First-principles data

Calculations on Li3YAs2 [P-3m1] with mBEEF yield a volume per atom of 17 Å³ per atom.

Calculations on Mg₅S₄Te [I4̄m2, #119] with LDA yield a volume per atom of 24 Å³ per atom.

With HSE, we obtain for LaEuPo2 [P4/mmm] a volume per atom of 37 Å³ per atom.

With GGA-PBEsol, we obtain for ZnSnS₂ [C2, #5] a volume per atom of 22 Å³ per atom.

Calculations on CuO [P4₂/mmc, #131] (-2.4% strain applied along the [100] axis) with WC yield a volume per atom of 11 Å³ per atom. In experiments on unstrained CuO (C2/c), the volume is 10.11 Å³/atom (diffraction).

With GGA-PBEsol, we obtain for AlGa₂Sb₃ [P3m1, #156] a volume per atom of 29 Å³ per atom.

With r²SCAN, we obtain for BaMn2Sb2 [I4/mmm] (+2% uniaxial strain along [100]) (remark: not the ground state; doubtful) a volume per atom of 29 Å³ per atom.

With r²SCAN+D3(BJ), we obtain for ZrTa2C2 [Immm] a volume per atom of 14 Å³ per atom.